formula; symmetry; case; method; remark; result; expt.
TaNbAsP; Imm2; -; PET-OMat-S (machine-learned potential); -; "isotropic shear modulus μ (Hill approximation) 99.93 GPa; Hill Young's modulus EH 253.3 GPa"; -
ZnSiCS; R3m, #160; -; r2SCAN+D3(BJ); -; "DOS within ~0.2 eV of EF 0.168 states/eV per atom; mean magnitude of the group velocity on the Fermi surface 3.173 10⁵ m/s"; -
SiTe2; -; neutral Si vacancy in a sheet, 36-atom cell; DFT (PBE); -; "thickness between the outermost atoms 3.386 Å; mean outward displacement of first-shell atoms from the defect site 0.121 Å; maximum atomic displacement in the host lattice 0.121 Å"; -
hcp hafnium; -; -; DFT (PBE); -; volume per atom 22.6 Å³ per atom; volume 22.35 Å³/atom (diffraction)
Al3PSb2; Cm, #8; -; PBE0; -; "calculated largest energy gap near the Fermi level 2.354 eV; calculated HOMO-LUMO gap 2.354 eV"; -
BN; P-6m2; neutral N vacancy (site 2 of 2), 48-atom cell, N-rich; DFT (LDA); doubtful: it includes the strain energy of another functional's geometry; formation energy 8.50 eV; -
PbNa; P4/mmm, #123; (110) face, film thickness 9.5 Å; DFT (PBEsol); -; DOS within ~0.2 eV of EF 0.614 states/eV per atom; -
CrPtSb2; P-3m1, #164; (10-10) face, film thickness 10.7 Å; DFT (PBEsol); -; surface energy γ 0.84 J m-2; -
MoWSe4; Pmmn, #59; two-dimensional crystal, thickness of 3 layers; MACE-MPA-0+D3(BJ) (machine-learned potential); -; cleavage energy Ecl 0.51 J m-2; -
YSc2N3; I4/mmm; -; DFT (LDA); -; DOS within ~0.4 eV of EF 0.046 states/eV per atom; -
Mo3WSe3Te5; P3m1, #156; -; rev-vdW-DF2; -; "calculated largest energy gap near the Fermi level 0.406 eV; calculated HOMO-LUMO gap 0.406 eV"; -
CrFe2Al; Fm-3m; -; DFT (PBEsol); doubtful; "DOS within ~0.4 eV of EF 0.946 states/eV per atom; spin polarization near the Fermi level 61.23 %"; -
Sn2CuAu; P-3m1, #164; (10-10) face, film thickness 14.7 Å; DFT (PBEsol); doubtful; DOS within ~0.2 eV of EF 0.389 states/eV per atom; -
SnSi7Ge8; I-4m2, #119; Sn(Ge)[0] center (next to 3 Si and 1 Sn), calculated in a cell of 32 atoms; DFT (r2SCAN); -; "calculated largest energy gap near the Fermi level 0.448 eV; calculated HOMO-LUMO gap 0.448 eV"; -
LiCsBr2; P4/nmm, #129; Vac(Li)[0] center, calculated in a cell of 32 atoms; DFT (r2SCAN); doubtful; "total spin magnetic moment of the cell 0.014 μ_B; highest spin magnetic moment among all atomic sites 0.062 μ_B"; -
epsilon-gallium selenide; -; two-dimensional crystal, thickness of 3 layers; HSE06@PBE; -; calculated smallest valence-to-conduction band gap at the same k-point 1.977 eV; bulk GaSe (2H epsilon layered hexagonal, P-6m2): smallest direct gap 2.02 eV (300 K, optical absorption)
PbSn2Si3Ge6; Cm, #8; -; DFT (LDA); -; volume per atom 23.9 Å³ per atom; -
2H-zinc sulfide; -; (10-10) face, film thickness 9.8 Å; PET-MAD-S 1.6+D3(BJ) (machine-learned potential); -; surface energy γ 0.66 J m-2; -
Sn3S5Se; P3m1; neutral Se-on-S antisite (site 1 of 5), 36-atom cell; PBE+D3(BJ); -; "mean outward displacement of first-shell atoms from the defect site 0.024 Å; maximum atomic displacement in the host lattice 0.036 Å"; -
Zn3CdO4; Cm, #8; -; DFT (PBE); -; "unit cell dimension a 10.85 Å; cell parameter along the b axis 6.731 Å; c lattice constant 7.958 Å; crystallographic density Dx 5.793 g/cm^3; mean distance to the closest neighbouring atom 2.024 Å; conventional-cell β 132.7 deg"; -
Al6As4SbP; Cm, #8; (010) face, film thickness 18.4 Å; DFT (LDA); -; VBM depth below vacuum 5.27 eV; -
Cd2SSe; Pmc21, #26; (010) face, film thickness 21.9 Å; DFT (PBEsol); -; surface energy γ 0.32 J m-2; -
lanthanum hexaboride; Pm-3m, #221; (110) face, film thickness 8.8 Å; DFT (PBE); doubtful: it includes the strain energy of another functional's geometry; surface energy γ 2.81 J m-2; -
Al8Pt3CuTa4; Immm, #71; -; PET-OMat-S (machine-learned potential); doubtful: the cell and its end members may not have kept one structure; energy of mixing ΔE_mix (reference states: TaCuAl2 and TaPtAl2, both in space group I4/mmm) 4.977 meV per atom; -